Computed values

Rb2KTcO4 [I-4] by r2SCAN meta-GGA → m$_{e}$* 1.74 m₀
sodalite-type Ca$_{4}$Al$_{6}$O$_{13}$, substitutional In on the Ca site, site fraction 1/8 by AM05 → net spin magnetic moment per cell 1 μB, maximum atom-resolved spin moment 0.400 μB
Ca$_{2}$ZrPt$_{3}$Ge$_{4}$ [P-4m2, #115] by DFT (PBEsol) → heat of formation -0.80 eV per atom
CuAgCr2Sn2Se8 [Imm2] by DFT-LDA → calculated bandgap energy 0.00 eV
BaYIn$_{2}$(110) surface [P4/mmm, #123], film 5.5 angstroms in thickness by DFT-LDA (remark: doubtful: it includes the strain energy of another functional's geometry) → surface energy σ 0.83 J/m2
Ba$_{4}$SnF$_{10}$ [I4/m, #87] by DFT (PBEsol) → second-order elastic constant C$_{33}$ 99.41 GPa, second-order elastic constant C$_{44}$ 24.32 GPa, Hill-averaged Poisson ratio 0.334, aggregate compressional wave velocity V$_{P}$ 4.427 km s⁻¹, transverse wave speed c$_{T}$ in a polycrystalline solid 2.212 km s⁻¹, θ$_{D}$ from the mean sound velocity 277.9 K
RbHgBiBr$_{6}$ [P312, #149] by r2SCAN meta-GGA → lattice constant a 7.377 Å, cell parameter along the c axis 7.500 Å, density 4.578 g cm⁻³, mean nearest-neighbour distance 2.908 Å, closest atom–atom distance 2.833 Å
AuSnBi [P3m1], (11-20) surface, 6.3 Å film by DFT (PBEsol) → surface energy σ 0.63 J/m2
BaRuP [P4/nmm], (100) surface, 4.0 Å film by DFT-LDA (remark: doubtful: it includes the strain energy of another functional's geometry) → surface energy σ 1.11 J/m2
Rh$_{5}$NiIn$_{6}$(001) surface [P2/m, #10], film 20.5 angstroms in thickness by DFT (PBEsol) → electron work function 4.67 eV
Ba2CuN2 [I4/mmm] by DFT (PBEsol) → N(E) within ~0.2 eV of E$_{F}$ 0.683 states/eV per atom
Sr$_{4}$CaAl$_{9}$ [R-3m, #166], neutral O at an interstitial site, 28 atoms per supercell, pure elements as reference by DFT (PBEsol) → energy of formation -4.40 eV
InCoSb [F-43m, #216], neutral interstitial In, supercell of 24 atoms by HSE06 hybrid DFT → N(E) within ~0.4 eV of E$_{F}$ 0.294 states/eV per atom
V$_{4}$FeGe$_{3}$ [C2/c, #15], substitutional Co on the Fe site, site fraction 1/4 by r2SCAN meta-GGA (remark: doubtful: the cells may be in different spin or electronic states, so their differences needn't come from the stated change) → substitution energy E$_{sub}$ 0.04 eV
SrAg2Te2 [P-3m1], neutral Ag vacancy, 45-atom cell, from the pure elements by r2SCAN meta-GGA → energy of formation 0.58 eV
Ir$_{3}$RhP$_{8}$ [P1, #1] by v2-sregTM → hole conductivity effective mass (directional harmonic mean) 0.349 m₀, median optical transition energy 4.069 eV
chalcopyrite AgGaS$_{2}$, substitutional Cu on the Ga site, site fraction 1/8 by PBEsol+DMFT → largest persistent d-electron local moment in the paramagnet 0.009 μB, largest instantaneous d-shell magnetic moment 0.232 μB
NiO2 [R-3m], sheet, 4 layers by rVV10 → cleavage energy E$_{cl}$ 0.46 J/m2
Mn3Si [Fm-3m] by DFT (PBEsol) (remark: doubtful) → lattice constant a 5.566 Å; vs experimental value: a = 5.722 Å (cubic DO3 (ordered Fe3Al type), powder X-ray diffraction)
Zr$_{3}$Ni$_{4}$Bi$_{2}$Sb$_{2}$ [Fmm2, #42] by r²SCAN+SOC → calculated maximum gap around the Fermi energy 0.564 eV, calculated E$_{gap}$ (HOMO-LUMO) 0.564 eV
HfPt$_{6}$Cu [P4/mmm, #123], substitutional Mn on the Cu site, site fraction 1/4 by DFT (PBEsol) → substitution energy E$_{sub}$ -0.76 eV
Ca$_{3}$GeN$_{3}$ [R-3, #148], neutral vacancy on the N sublattice, 28 atoms per supercell, pure elements as reference by MACE-MPA-0 (machine-learned potential) → energy of formation 1.82 eV
CaCu$_{2}$O$_{3}$ [Pmmn, #59], substitutional K on the Ca site, site fraction 1/8 by DFT-LDA (remark: doubtful: it includes the strain energy of another functional's geometry) → substitution energy E$_{sub}$ 3.60 eV
RuCoNi2 [R-3m] by HSE06 hybrid DFT (remark: doubtful: it includes the strain energy of another functional's geometry) → heat of formation 0.16 eV per atom
W$_{6}$Mo$_{3}$Cr$_{3}$C$_{2}$N$_{10}$ [Cm, #8] by DFT (PBEsol) → density 12.50 g cm⁻³, mean nearest-neighbour distance 2.089 Å, lattice constant a 4.847 Å, lattice parameter b 8.398 Å, cell parameter along the c axis 11.17 Å, β (conventional cell) 90.16 °
FeCoPt$_{2}$ [I4/mmm, #139], neutral vacancy on the Fe sublattice, supercell of 32 atoms by SOGGA11 → N(E) within ~0.4 eV of E$_{F}$ 1.045 states/eV per atom, spin polarization ratio near the Fermi energy -43.69 %, net spin magnetic moment per cell 41.21 μB, maximum atom-resolved spin moment 3.010 μB
TiTa$_{2}$Nb$_{6}$ [C2/m, #12], neutral vacancy on the Ti sublattice, supercell of 36 atoms by HSE06 hybrid DFT → N(E) within ~0.4 eV of E$_{F}$ 1.110 states/eV per atom
MgBeSi$_{2}$As$_{4}$ [I-4, #82] by r²SCAN-L → V/N 21.2 Å^3/atom
rock-salt GeTe by vdW-DF3-opt2 → V/N 26.7 Å^3/atom; vs experimental value: volume = 27.27 Å³/atom (diffraction)
TaS5 [P21/m] by rVV10 → V/N 22.0 Å^3/atom
GaAl$_{2}$PSb$_{2}$(010) surface [Cm, #8], film 8.4 angstroms in thickness by HSE06 hybrid DFT → electron affinity (EA) 3.95 eV
Cs$_{2}$K$_{2}$OsO$_{4}$ [C2/m, #12] by r2SCAN meta-GGA → heat of formation -1.42 eV per atom